Simulation summary

1. cassiterite (SnO2), (001) surface, d_slab = 4.8 Å: SCAN valence band maximum below the vacuum level 6.58 eV; vs experiment: SnO2 (rutile, P42/mnm): ionisation energy 8.5 eV
2. K3P [P63/mmc], (0001) surface, 5.1 Å film: HSE06 valence band maximum below the vacuum level 2.32 eV
3. monoclinic ordered Mg0.25Zn0.75O [Cm], (010) surface, d_slab = 4.9 Å: PBE+D3(BJ) valence band maximum below the vacuum level 5.86 eV
4. rhombohedral CuCoHf2Ge2 [R3m], (11-20) surface, d_slab = 4.1 Å: r²SCAN valence band maximum below the vacuum level 4.05 eV